Calculated properties

## Be3HgSe4 (P-43m)
HSE06 hybrid DFT results
computed band-gap energy: 2.65 eV

## Ge2H12B2N2 (P2_1/c, No. 14)
DD-RSH-CAM results
computed band-gap energy: 6.61 eV

## CsMnC3N3 (Fm-3m, No. 225), uniaxial strain ∥ [111]: -2.25%
OFR2 results
computed band-gap energy: 0.00 eV

## MoZrSeTe3 (P3m1, No. 156), +2.25% shear, axes [11-20] and [0001]
r2SCAN meta-GGA results
computed band-gap energy: 0.00 eV

## Hg2Cd3S4Te (R3m), +0.75% biaxial strain in the (10-10) plane
HSE06 hybrid DFT results
computed band-gap energy: 0.00 eV

## Sc2AlBN4 (P-6m2)
HSE06 hybrid DFT results
computed band-gap energy: 1.47 eV

## Li4OBr2 (I4/mmm, No. 139), -1% (110) biaxial strain
r2SCANh results
computed band-gap energy: 6.27 eV

## NbVRu3Si2 (R3m), +3% biaxial strain in the (0001) plane, other dimensions held
SCAN results
computed band-gap energy: 0.19 eV

## MgCdGe2O4 (Pmm2)
HSE06 hybrid DFT results
computed band-gap energy: 1.02 eV

## phenanthrene (C14H10), 4 GPa
HSE06+D3(BJ) results
computed band-gap energy: 3.29 eV

## Li4MnTe4 (I-42m)
HSE06 hybrid DFT results
computed band-gap energy: 0.00 eV

## HfZr2PtSe8 (C2/m, No. 12)
GW (G0W0 from PBEsol) results
computed band-gap energy: 0.82 eV

## Hf5Pd (Cmmm, No. 65), +1% [100] uniaxial strain, lateral dimensions fixed
r2SCAN meta-GGA results
computed band-gap energy: 0.00 eV

## InSeS (P2_1/c, No. 14)
M06 results
computed band-gap energy: 2.62 eV

## hafnium disulfide (P-3m1, No. 164), lattice fixed to that of PtS2
LAK results
computed band-gap energy: 0.52 eV
experimental value: unstrained HfS2 (CdI2-type layered hexagonal, P-3m1): band gap = 2.01 eV (single crystal, 300 K, optical absorption)

## ordered ZnSn0.5Ge0.5N2 (Pmn2_1, No. 31), +2.25% (010) biaxial strain, out-of-plane dimension fixed
HSE06 hybrid DFT results
computed band-gap energy: 1.76 eV

## Zr2PtPdGa2 (P-6m2, No. 187)
rSCAN results
computed band-gap energy: 0.00 eV

## PdCrTe4 (P2/m)
PBEsol+DMFT results
computed band-gap energy: 0.00 eV

## CaIn2CdCl6 (R3, No. 146)
WC+SOC results
computed band-gap energy: 3.18 eV

## MgSn2P2 (Cmc2_1, No. 36)
GGA-PBEsol results
computed band-gap energy: 0.00 eV

## Ba3ZnP2O (P4/mmm, No. 123)
HSE06 hybrid DFT results
computed band-gap energy: 1.21 eV

## FrCs3H4O4 (Cm)
GGA-PBEsol results
computed band-gap energy: 3.64 eV

## ordered CdSe0.125S0.375Te0.5 (Pm, No. 6), 3 GPa
HSE12s results
computed band-gap energy: 0.96 eV

## Cs2SnCl3Br (I4mm, No. 107)
DFT-LDA results
computed band-gap energy: 1.42 eV

## Ru2Si (P-62m)
r2SCAN meta-GGA results
computed band-gap energy: 0.00 eV

## C6H12N2O4 (P-1, No. 2)
HSE06+D3 results
computed band-gap energy: 4.78 eV

## NbSi2O6 (P-31m, No. 162), uniaxial strain ∥ [0001]: -0.75%
r2SCAN+rVV10 results
computed band-gap energy: 0.00 eV

## CZTS (I-4, No. 82), uniaxial strain ∥ [110]: -2.4%
GGA-PBEsol results
remark: doubtful: the gap is so narrow that the bands may be crossed or inverted
computed band-gap energy: 0.14 eV

## TiPtRu2 (P21/m)
r2SCAN+rVV10 results
computed band-gap energy: 0.00 eV

## CH4N2S (P21212)
r2SCAN+D3(BJ) results
computed band-gap energy: 3.39 eV

## GdAu2Si2 (P4/nmm)
HISS results
computed band-gap energy: 0.00 eV

## C7H6N2 (P2_1, No. 4)
DFT-LDA results
computed band-gap energy: 3.32 eV